- delafossite AgInO2 (space group R-3m): r²SCAN cell parameter a 3.290 angstrom, length of lattice vector c 18.96 angstrom, density ρ 7.138 g/cm³, mean nearest-neighbour distance 2.108 angstrom [lab value: a = 3.276, c = 18.875 Å (3-layer polytype, powder X-ray diffraction)]
- Pb5Ge11 (space group P3m1), (0001) biaxial strain, ε = +3%: r²SCAN cell parameter a 4.412 angstrom, length of lattice vector c 28.12 angstrom, density ρ 6.429 g/cm³, mean nearest-neighbour distance 2.620 angstrom, minimum first-shell coordination distance d_min of Pb 2.720 angstrom, longest Pb bond length in the first coordination shell 2.759 angstrom
- Se (elemental selenium) (space group Pm-3m): GGA-PBEsol cell parameter a 2.786 angstrom, density ρ 6.066 g/cm³, mean nearest-neighbour distance 2.786 angstrom, minimum first-shell coordination distance d_min of Se 2.786 angstrom, longest Se bond length in the first coordination shell 2.786 angstrom [lab value: Se (gray (metallic), hexagonal, P3121): density = 4.81 g/cm³ (293 K)]
- MgCd3S2Se2 (space group Cm), -2% biaxial strain in the (001) plane: GGA-PBEsol cell parameter a 13.62 angstrom, b-axis lattice constant 4.103 angstrom, length of lattice vector c 7.380 angstrom, density ρ 4.751 g/cm³, mean nearest-neighbour distance 2.517 angstrom, minimum first-shell coordination distance d_min of S 2.470 angstrom
- TaNbO5 (space group P2/m), (100) biaxial strain, ε = -1.5%: GGA-PBEsol cell parameter a 5.680 angstrom, b-axis lattice constant 3.505 angstrom, length of lattice vector c 11.80 angstrom, density ρ 5.001 g/cm³, mean nearest-neighbour distance 1.856 angstrom, minimum first-shell coordination distance d_min of Ta 1.818 angstrom
- Al4NPSb2 (space group R3m): r²SCAN cell parameter a 3.938 angstrom, length of lattice vector c 39.28 angstrom, density ρ 3.743 g/cm³, mean nearest-neighbour distance 2.301 angstrom, minimum first-shell coordination distance d_min of P 2.347 angstrom, longest P bond length in the first coordination shell 2.417 angstrom
- MnFeCo2Pt2Ni2 (space group P4/mmm), (001) biaxial strain, ε = -1.2%: GGA-PBE cell parameter a 3.731 angstrom, length of lattice vector c 14.35 angstrom, density ρ 12.24 g/cm³, mean nearest-neighbour distance 2.522 angstrom, minimum first-shell coordination distance d_min of Mn 2.532 angstrom, longest Mn bond length in the first coordination shell 2.686 angstrom
- Sb4STe5 (space group Pm), +1.5% uniaxial strain along [001]: PBE+D3(BJ) cell parameter a 7.260 angstrom, b-axis lattice constant 4.189 angstrom, length of lattice vector c 10.32 angstrom, density ρ 6.291 g/cm³, mean nearest-neighbour distance 2.913 angstrom, minimum first-shell coordination distance d_min of Te 2.976 angstrom
- RuCoIr2Si8 (space group P2/m): GGA-PBE cell parameter a 6.979 angstrom, b-axis lattice constant 3.884 angstrom, length of lattice vector c 7.016 angstrom, density ρ 7.184 g/cm³, mean nearest-neighbour distance 2.369 angstrom, lattice parameter β (conventional cell) 110.8 degrees
- LiAuTe (space group P6_3/mmc): GGA-PBEsol cell parameter a 4.621 angstrom, density ρ 8.055 g/cm³, mean nearest-neighbour distance 2.860 angstrom
- VMnAl2B2 (space group Amm2), (001) biaxial strain, ε = +2%: GGA-PBEsol cell parameter a 3.017 angstrom, b-axis lattice constant 3.085 angstrom, length of lattice vector c 13.57 angstrom, density ρ 4.773 g/cm³, mean nearest-neighbour distance 2.043 angstrom, minimum first-shell coordination distance d_min of B 1.739 angstrom
- WMoP2As2 (space group Cm): GGA-PBEsol cell parameter a 11.43 angstrom, b-axis lattice constant 3.194 angstrom, length of lattice vector c 5.129 angstrom, density ρ 8.721 g/cm³, mean nearest-neighbour distance 2.354 angstrom, lattice parameter β (conventional cell) 90.58 degrees
- SrBeTiPb2 (space group P4/nmm), (001) biaxial strain, ε = -0.75%: GGA-PBE (remark: doubtful) cell parameter a 4.582 angstrom, length of lattice vector c 11.68 angstrom, minimum first-shell coordination distance d_min of Pb 2.566 angstrom, lattice strain perpendicular to the (001) planes 0.639 %
- Ge3Si3P4As2, 2D sheet: GGA-PBEsol cell parameter a 3.605 angstrom, b-axis lattice constant 20.95 angstrom, mean nearest-neighbour distance 2.318 angstrom, thickness excluding van der Waals radii 4.982 angstrom, minimum first-shell coordination distance d_min of Si 2.259 angstrom, longest Si bond length in the first coordination shell 2.405 angstrom
- h-boron nitride, (0001) biaxial strain, ε = +2%: rev-vdW-DF2 cell parameter a 2.560 angstrom, length of lattice vector c 6.569 angstrom, density ρ 2.210 g/cm³, mean nearest-neighbour distance 1.478 angstrom, minimum first-shell coordination distance d_min of B 1.478 angstrom, longest B bond length in the first coordination shell 1.478 angstrom [lab value: unstrained BN (hexagonal, graphite-like, P63/mmc): a = 2.504, c = 6.674 Å; unstrained BN (layered, graphite-like, P63/mmc): density = 2.25 g/cm³]
- Na2Ba6BiSbO12 (space group R-3): LDA cell parameter a 10.23 angstrom, length of lattice vector c 11.93 angstrom, density ρ 6.421 g/cm³, mean nearest-neighbour distance 2.244 angstrom
- ordered In0.5Ga0.5Se (space group P6_3mc), (0001) biaxial strain, ε = -1%: PBE+D3(BJ) cell parameter a 3.851 angstrom, length of lattice vector c 16.48 angstrom, density ρ 5.376 g/cm³, mean nearest-neighbour distance 2.561 angstrom, minimum first-shell coordination distance d_min of Ga 2.505 angstrom, longest Ga bond length in the first coordination shell 2.614 angstrom
- GeSi3C3Sn (space group P3m1), (0001) biaxial strain, ε = +3%: GGA-PBEsol cell parameter a 3.453 angstrom, length of lattice vector c 11.26 angstrom, density ρ 4.452 g/cm³, mean nearest-neighbour distance 1.968 angstrom, minimum first-shell coordination distance d_min of Si 1.880 angstrom, longest Si bond length in the first coordination shell 2.070 angstrom
- ordered NiGe0.5Si0.5 (space group Pmn2_1), -2.4% uniaxial deformation along [001]: GGA-PBE cell parameter a 3.436 angstrom, b-axis lattice constant 5.342 angstrom, length of lattice vector c 5.603 angstrom, density ρ 7.043 g/cm³, mean nearest-neighbour distance 2.320 angstrom, minimum first-shell coordination distance d_min of Ge 2.365 angstrom
- CoPdF4 (space group Cmmm), (001) biaxial strain, ε = +0.5%: GGA-PBE cell parameter a 7.017 angstrom, b-axis lattice constant 7.066 angstrom, length of lattice vector c 3.224 angstrom, density ρ 5.014 g/cm³, mean nearest-neighbour distance 2.023 angstrom, minimum first-shell coordination distance d_min of F 1.920 angstrom
- ordered Cd0.25Zn0.75S0.75Se0.25 (space group P3m1), (0001) biaxial strain, ε = +1.5%: GGA-PBEsol cell parameter a 3.967 angstrom, length of lattice vector c 12.78 angstrom, density ρ 4.611 g/cm³, mean nearest-neighbour distance 2.373 angstrom, minimum first-shell coordination distance d_min of S 2.318 angstrom, longest S bond length in the first coordination shell 2.520 angstrom
- Y3Sc4N7 (space group C2/m), C2/m atomic arrangement with 48% mixed pairs: r²SCAN cell parameter a 14.44 angstrom, b-axis lattice constant 3.315 angstrom, length of lattice vector c 8.106 angstrom, density ρ 5.022 g/cm³, mean nearest-neighbour distance 2.280 angstrom, lattice parameter β (conventional cell) 111.9 degrees
- SnPb3O4 (space group I4mm), (001) biaxial strain, ε = +2.4%: rev-vdW-DF2 cell parameter a 5.763 angstrom, length of lattice vector c 9.653 angstrom, density ρ 8.332 g/cm³, mean nearest-neighbour distance 2.287 angstrom, minimum first-shell coordination distance d_min of O 2.235 angstrom, longest O bond length in the first coordination shell 2.380 angstrom
- Y2BiO2 (space group I4/mmm), (001) biaxial strain, ε = +1.5%: GGA-PBEsol cell parameter a 3.894 angstrom, length of lattice vector c 13.22 angstrom, density ρ 6.938 g/cm³, mean nearest-neighbour distance 2.486 angstrom, minimum first-shell coordination distance d_min of Y 2.221 angstrom, longest Y bond length in the first coordination shell 2.221 angstrom [lab value: unstrained Y2BiO2 (I4/mmm): a = 3.873 Å (powder)]